First-principles data

According to LDA, AgInNi$_{2}$ in P-6m2, hexagonal (+3% biaxial strain parallel to (0001)) has a density of states within about 0.4 eV of the Fermi energy of 0.735 states/eV per atom. At the r²SCAN+rVV10 level, P$_{2}$Pb$_{4}$S$_{5}$Te$_{2}$ in R-3m, rhombohedral (remark: doubtful: the gap is so narrow that the bands may be inverted) shows an electron band mass of 0.21 mₑ. At the PBE+U level, MnAs2PO9 in C2/c shows a largest on-site spin moment of 3.840 μB. At the r2SCAN level, C$_{8}$Ta$_{7}$Zr in I4/mmm, tetragonal (+2.4% biaxial strain parallel to (001)) shows a density of states within about 0.4 eV of the Fermi energy of 0.290 states/eV per atom. According to PET-OMat-S (machine-learned potential), β-dimolybdenum nitride (-1% biaxial strain parallel to (110)) has a strain energy of 3.370 meV/atom and a direction-averaged in-plane stress σ$_{ip}$ (positive for tension) of -4.503 GPa. According to LDA, MoPt2Si3 in Pmc21 has a density of states within about 0.4 eV of the Fermi energy of 0.212 states/eV per atom. According to PBEsol, ordered GaP$_{0.25}$As$_{0.75}$ in Amm2, orthorhombic (with the lattice vectors of Al$_{4}$PAs$_{3}$) has a theoretical band-gap energy of 0.6 eV. Experimentally, GaP0.25As0.75 (alloy, F-43m) has a band gap of 1.72 eV (film, photoluminescence). At the r2SCAN level, Ag$_{3}$IrN in Pm-3m, cubic (remark: doubtful) shows a largest on-site spin moment of 0.618 μB. According to MACE-MPA-0 (machine-learned potential), B$_{6}$N$_{5}$P in Cm, monoclinic (+2% (010) biaxial strain, out-of-plane dimension fixed) has a strain energy of 12.85 meV/atom and a direction-averaged in-plane stress σ$_{ip}$ (positive for tension) of 14.31 GPa. At the rSCAN level, rock-salt NbC in Fm-3m shows a density of states within about 0.2 eV of the Fermi energy of 0.351 states/eV per atom and a mean magnitude of the group velocity on the Fermi surface of 8.480 10⁵ m/s. At the GFN1-xTB (tight binding) level, a sheet of TiS2 shows an average in-plane Young's modulus Y$_{2D}$ of 51.45 N/m. At the PET-OMAD-S (machine-learned potential) level, Al$_{2}$N$_{4}$ScY in Pmm2, orthorhombic shows a cell volume per atom of 11 Å3/atom. According to LDA, columbium has a B$_{0}$ of 195 GPa. Experiment gives Nb (Im-3m) a bulk modulus of 170.3 GPa (bcc, polycrystal, 298 K). According to PBE, diplatinum silicide in P6$_{3}$/mmc, hexagonal (at 10 GPa) has a cell volume per atom of 14 Å3/atom. In experiments on Pt2Si (I4/mmm) at ambient pressure, the volume is 15.49 Å³/atom (diffraction). At the PBEsol level, N$_{2}$TaW in Pmm2, orthorhombic (-0.5% biaxial strain parallel to (010)) shows a density of states within about 0.2 eV of the Fermi energy of 0.384 states/eV per atom, a mean magnitude of the group velocity on the Fermi surface of 5.164 10⁵ m/s, a strain energy of 1.404 meV/atom and a direction-averaged in-plane stress σ$_{ip}$ (positive for tension) of -4.266 GPa. According to SCAN, AuNi$_{2}$Pb in Fm-3m, cubic (with the lattice vectors of Ni$_{2}$AuSn) has a total magnetic moment per atom of 0.0 μ_B/atom. According to PBEsol, an isolated sheet of GeI$_{2}$In$_{2}$Pb has a density of states within about 0.2 eV of the Fermi energy of 0.510 states/eV per atom. According to PBE, Hf2CrN3 in P-3m1 has a cell volume per atom of 11 Å3/atom. At the PBEsol level, FeNiPdPt in Pmmm, orthorhombic (uniaxially strained by +2% along [001]) shows a density of states within about 0.2 eV of the Fermi energy of 0.819 states/eV per atom, a mean magnitude of the group velocity on the Fermi surface of 3.076 10⁵ m/s, a spin polarization around the Fermi energy of -58.36 % and a largest on-site spin moment of 3.285 μB. At the PET-OMat-S (machine-learned potential) level, N$_{8}$Si$_{5}$Zr in I-4, tetragonal shows a c$_{44}$ of 129.2 GPa, a Hill-averaged Poisson ratio of 0.339, an isotropic aggregate V$_{P}$ of 9.218 km/s, a transverse acoustic velocity v$_{T}$ in polycrystalline form of 4.545 km/s and a Debye temperature from elastic constants of 688.5 K. According to PBE+D3(BJ), In2SeS in R3m has a lowest q = 0 optical phonon frequency ν$_{opt}$ (minus sign if imaginary) of 42.00 1/cm. At the HSE06@PBE level, lithium zinc thiophosphate in I-4, tetragonal (at 0.5 GPa) shows a theoretical band-gap energy of 3.8 eV. As measured, LiZnPS4 (I-4) at ambient pressure has an optical gap of 3.38 eV (at an unstated temperature). At the PBEsol level, LaYOsMg in F-43m shows a lowest q = 0 optical phonon frequency ν$_{opt}$ (minus sign if imaginary) of 68.87 1/cm. At the PBE level, Al$_{2}$Ru in I4/mmm, tetragonal (+0.5% biaxial strain parallel to (001)) shows a cell volume per atom of 14 Å3/atom. According to PBEsol, YLaCl6 in P-6 has a cell volume per atom of 24 Å3/atom. According to SevenNet-l3i5 (machine-learned potential), Zr2CN in P4/mmm (-2.4% biaxial strain in the (001) plane) has a strain energy of 25.36 meV/atom and a direction-averaged in-plane stress σ$_{ip}$ (positive for tension) of -14.14 GPa. According to PBEsol, GeNiPtSi in Pmc2$_{1}$, orthorhombic (-0.5% biaxial strain parallel to (001)) has an a-axis length of 3.499 Å, a length of lattice vector b of 5.865 Å, a lattice constant c of 5.440 Å, a density ρ of 10.55 g/cc, a mean nearest-neighbour (NN) spacing of 2.338 Å and a minimum distance from Si to its nearest neighbors of 2.326 Å. According to PBE, TlAlH4 in I4/mcm (+4.5% biaxial strain in the (001) plane, other dimensions held) has a directionally averaged hole effective mass (harmonic mean) of 0.427 mₑ, a strain energy of 10.22 meV/atom and a direction-averaged in-plane stress σ$_{ip}$ (positive for tension) of 2.864 GPa. According to r²SCAN+rVV10, AgSe$_{6}$Ti$_{3}$ in P-3m1, trigonal (remark: doubtful: it includes the strain energy of another functional's geometry) has a formation energy per atom of -1.1 eV per atom. According to PET-OMAD-S (machine-learned potential), wurtzite boron nitride (uniaxially strained by +2.4% along [1-100]) has a cell volume per atom of 6 Å3/atom. In the lab, unstrained BN (F-43m) shows a volume of 5.91 Å³/atom (diffraction). According to LDA, zinc blende ZnS in F-43m, cubic (+1.2% biaxial strain parallel to (001)) has an electron band mass of 0.17 mₑ. When unstrained ZnS (zincblende, F-43m) is measured, the electron mass is 0.34 m_e (average mass at zone centre). At the PBEsol level, BiFeO3 in R3m shows a cell volume per atom of 12 Å3/atom. When BiFeO3 (R3c) is measured, the volume is 12.48 Å³/atom (diffraction).